Calculated properties

| Compound | Space group | Case | Functional | Remark | Volume [Å³/atom] | expt. |
|---|---|---|---|---|---|---|
| LaY3Hf4O14 | R-3m | - | DFT (PBEsol) | - | 13 | - |
| Al4CoY | Cmcm | - | PET-OMat-S (machine-learned potential) | - | 17 | - |
| AlIr2B | Cmcm | - | r2SCAN meta-GGA | - | 12 | - |
| CrTa7 | I4/mmm | - | r2SCAN-L | - | 17 | - |
| Pd2EuSi2 | P4/nmm | - | MACE-MPA-0 (machine-learned potential) | - | 18 | - |
| UPt4Sn | F-43m | - | r2SCAN meta-GGA | - | 18 | - |
| Ga2In3BAs6 | P3m1 | - | r2SCAN meta-GGA | - | 24 | - |
| Sr2MgPb3 | Cm | - | HSE06 hybrid DFT | - | 33 | - |
| Sn3NbS5Se3 | Cm | - | DFT (PBEsol) | - | 24 | - |
| PdCoB2 | Pmc21 | - | DFT (PBEsol) | - | 9 | - |
| Pd3Cr | I4/mmm | - | rMS-RPBEl | - | 15 | - |
| C11H17NO3 | P1 | at 2 GPa | BEEF-vdW | - | 8 | C11H17NO3 (P1) at ambient pressure: volume 8.79 Å³/atom (150 K, diffraction) |
| MgPt2Zr | P42/mmc | - | DFT (PBEsol) | - | 17 | - |
| SnRhS | P21/c | - | DFT-LDA | - | 18 | - |
| ordered Ge0.75Si0.25C | P-6m2 | - | GFN1-xTB (tight binding) | doubtful: it relaxed to a cell whose proportions differ from the given one's by over 8% | 18 | - |
| Pb3PdSr | I4mm | - | DFT-LDA | - | 27 | - |
| Pb3GaIr4La2 | P-4m2 | - | SevenNet-0 (machine-learned potential) | doubtful: it relaxed to a cell whose proportions differ from the given one's by over 8% | 23 | - |
| C6H11NO2 | Pna21 | at 8 GPa | r2SCAN+D3(BJ) | - | 6 | - |
| InAuNiPd | Pmmm | - | DFT (PBEsol) | - | 15 | - |
| RbAu3S2 | C2/m | - | DFT (PBEsol) | - | 27 | - |
| Li2HfF6 (lithium hexafluorohafnate) | P-31m | - | WC | - | 11 | volume 11.06 Å³/atom (293 K, diffraction) |
| InNaSbH | P63mc | - | PET-MAD-S 1.6 (machine-learned potential) | - | 25 | - |
| Ba2TlKBr6 | R3 | - | PET-OMAD-S (machine-learned potential) | - | 41 | - |
| Ba3Ge2Si2 | Immm | - | DFT (PBEsol) | - | 28 | - |